Within HSE06, Sc3BiO4Se2 (Amm2) is found to have a computed band gap of 1.80 eV. Ta2NbMoC3 (Pm) was studied in r2SCAN, where its computed band gap equals 0.00 eV. YScGa2O6 (R3) was studied in HSEsol, where its computed band gap equals 5.21 eV. TiGeSi2N4O2 (P1) was studied in HSE06, where its computed band gap equals 4.10 eV. WMoS4 (Cm) was studied in HSE06@PBE, where its computed band gap equals 1.31 eV. In the lab, WMoS4 (alloy, P63/mmc) shows a band gap of 1.4 eV (photoluminescence at ambient conditions). ordered AgBr0.25Cl0.25I0.5 (I4mm) was studied in PBE0@PBE, where its computed band gap equals 2.81 eV. Within LDA, In2GaTe4 (P3m1) is found to have a computed band gap of 0.00 eV. MgBe2B2O6 (Pnnm) was studied in PW91, where its computed band gap equals 6.17 eV. Within PBEsol, ordered Sc0.6Al0.4N (C2/m) is found to have a computed band gap of 0.47 eV. Within HSE06@PBE, a 2D sheet of ordered W0.5Mo0.5Se2 (Cc) (thickness of 2 layers) is found to have a computed band gap of 1.71 eV. In the lab, W0.5Mo0.5Se2 (monolayer, P63/mmc) shows an optical gap of 1.57 eV (monolayer, 300 K, photoluminescence). Within PBE, the (11-20) surface of CdMnTe2 (R3m) (9.2 Å slab) (remark: not the ground state) is found to have a computed band gap of 0.47 eV. In the lab, bulk CdMnTe2 (alloy, F-43m) shows a band gap of 2.1 eV (293 K, optical absorption edge). Within GW (G₀W₀@PBE), ordered In0.2Ga0.8As0.4P0.6 (P1) is found to have a computed band gap of 1.77 eV. The (100) surface of ordered AlP0.8As0.2 (I-4) (17.6 Å slab) was studied in HSE06, where its computed band gap equals 1.15 eV. A sheet of ZrSSe (Cm) (1 layer) was studied in LDA, where its computed band gap equals 0.73 eV. In experiments on bulk ZrSSe (alloy, P-3m1), the band gap is 1.32 eV (optical absorption). ferroelectric lithium metatantalate was studied in HSE06@PBE, where its computed band gap equals 5.65 eV. In the lab, it shows a band gap of 4.53 eV (powder, diffuse reflectance). ordered Cs0.5Rb0.5Ti2CP (I4mm) was studied in LDA, where its computed band gap equals 0.00 eV. The (001) surface of MnS2 (Pa-3) (10.9 Å film) was studied in PBE, where its computed band gap equals 0.00 eV. Within optB88-vdW, Cd2PCl (P3m1) is found to have a computed band gap of 0.00 eV. Within PW91, BaSrZrSnO6 (F-43m) is found to have a computed band gap of 4.24 eV. InAlPAs (P3m1) was studied in HSE06@PBE, where its computed band gap equals 1.30 eV. The (010) surface of MgZnO2 (C2/m) (7.5 Å film) was studied in PBE, where its computed band gap equals 0.79 eV. When Mg0.5Zn0.5O (alloy) is measured, the band gap is 4.5 eV (film). The (11-20) surface of InGa2As2Sb (P3m1) (8.5 Å slab) was studied in HSE06+D3(BJ) (remark: doubtful: the k-points may have missed a band edge, or a crossing of bands), where its computed band gap equals 1.55 eV. Within HSE06@PBE, the (110) surface of orthorhombic tridymite (silicon dioxide) (C2221) (13.1 Å slab) is found to have a computed band gap of 3.95 eV. When bulk SiO2 (phase not stated) is measured, the band gap is 9.0 eV (indirect). Within LDA, the (10-10) surface of NiAs-type SnCu (14.3 Å slab) is found to have a computed band gap of 0.00 eV.